Computed values

According to r2SCAN, orthorhombic Bi3TaO7(1 1 0) in C2221 has a valence band maximum below the vacuum level of 4.43 eV. At the r2SCAN level, hexagonal SnNb3O6 in P63/mcm shows a shear modulus μ of 65 GPa and a tensile modulus of 166 GPa. At the r2SCAN level, tetragonal Zr10NiSnSb4 in I422 (remark: the magnetic order is undecided) shows a total magnetic moment per atom of 0.00 μB per atom. At the r2SCAN with the RPA's correction level, ScAg3 in I4/mmm shows a RPA-corrected average energy of a set of vacancies of 1.27 eV. According to r2SCAN, tetragonal Ir3PdSi2(1 0 0) in P-4m2 has a γ_surf of 2.12 J m⁻². According to HSEsol, rhombohedral AgIn31Sn8S32 in R3 has a cell volume per atom of 26.3 Å³ per atom. According to r2SCAN+U, triclinic Fe2Si4O11 in P-1 has an enthalpy of formation of -2.64 eV/atom. At the HSE06 level, RbInO2 in R-3m shows a cell volume per atom of 15.5 Å³ per atom. According to r2SCAN+U+rVV10, tetragonal CoAl2O4 in P4122 has a crystal density of 4.48 g cm⁻³ and a decomposition energy (negative if stable) of 50 meV/atom. In the lab, CoAl2O4 (cubic, Fd-3m) shows a density of 4.37 g/cm³. According to r2SCAN0, rhombohedral Sr6MgPt7F42 in R-3 has a total magnetic moment per atom of 0.00 μB per atom. According to r2SCAN, orthorhombic Ta4O5 in Cmmm has a total magnetic moment per atom of 0.00 μB per atom. According to HSEsol, YAgBr4 in Cmmm has a total magnetic moment per atom of 0.00 μB per atom. According to PBEsol, tetragonal KSr2VO5 in I4/mcm has an enthalpy of formation of -2.64 eV/atom. According to HSE06, tetragonal CdMnTe2 in P-4m2 has a calculated smallest direct band-gap energy Eg,dir of 2.47 eV and a calculated E_gap with SO coupling of 2.28 eV. As measured, CdMnTe2 (alloy, F-43m) has a band gap of 2.1 eV (293 K, optical absorption edge) and a band gap of 2.2 eV (293 K, optical absorption edge). At the LDA level, the (11-20) surface of LaNi5 in P6/mmm shows a γ_surf of 2.19 J m⁻². According to r2SCAN, trigonal Ti35N36 in P3m1 has a cell volume per atom of 9.5 Å³ per atom. At the r2SCAN level, the (010) surface of Os3Ir in Pmmn shows a γ_surf of 3.06 J m⁻². At the r2SCAN+rVV10 level, tetragonal KLiAgSbSe4(1 0 0) in I-4 shows a valence band maximum below the vacuum level of 5.47 eV. At the r2SCAN level, monoclinic Cs2KHgInTeS3 in P21/c shows a bulk modulus B of 17 GPa. At the the study of a defect (r2SCAN, against HSE06's band edges) level, H_i in trigonal KIrS2 in P-3m1 shows a ΔHf of the defect at EF = E_VBM + Eg/2 in its most favorable growth limit of 2.17 eV and a formation energy of H_i⁺ at the VBM relative to H2 gas of 0.97 eV. According to r2SCAN+rVV10, hexagonal Zr2Al3Pb2C3 in P63/mmc (NM calculation) has a cell volume per atom of 15.9 Å³ per atom. At the PBEsol level, SrLa4NiS4 in Cmcm shows a shear modulus μ of 34 GPa and a tensile modulus of 87 GPa. At the r2SCAN level, cubic Ca2Th2Ge3 in P213 (NM calculation) shows a cell volume per atom of 27.0 Å³ per atom. According to r2SCAN+U, rhombohedral ZnMnO2 in R-3m has a bulk modulus B of 176 GPa. At the r2SCAN level, hexagonal Zr5Ge3 in P63/mcm shows a crystal density of 7.05 g cm⁻³, a decomposition energy (negative if stable) of -13 meV/atom, an E_coh of 5.89 eV/atom and a density of states at the Fermi energy of 0.42 per eV per atom. Experimentally, Zr5Ge3 (P63/mcm) has a density of 7.29 g/cm³ (Mn5Si3 type, x-ray density). According to HSE06, Ba4TiTe2O12 in R-3m has a calculated band gap Eg of 3.53 eV. At the r2SCAN level, orthorhombic ZrAlSi in Cmcm shows a shear modulus μ of 75 GPa and a tensile modulus of 184 GPa. According to r2SCAN+rVV10, monoclinic Cs4Pr6OsI13(2 2 -1) in C2/m has a γ_surf of 0.24 J m⁻². According to r2SCAN, monoclinic Sc2Zr2GeS8 in C2/m has a crystal density of 3.31 g cm⁻³, a decomposition energy (negative if stable) of 66 meV/atom and an E_coh of 5.26 eV/atom. According to r2SCAN, Mo3Ni3C in Fd-3m has a crystal density of 9.53 g cm⁻³, a decomposition energy (negative if stable) of 45 meV/atom, an E_coh of 5.54 eV/atom and a density of states at the Fermi energy of 1.10 per eV per atom. At the r2SCAN level, AgAsS2 in R-3 shows a crystal density of 4.64 g cm⁻³, a decomposition energy (negative if stable) of -8 meV/atom and an E_coh of 3.09 eV/atom. When it is measured, the density is 4.7 g/cm³ (trechmannite). According to r2SCAN, orthorhombic VCr2C2 in Cmcm has a crystal density of 6.18 g cm⁻³, a decomposition energy (negative if stable) of 79 meV/atom and a density of states at the Fermi energy of 0.60 per eV per atom.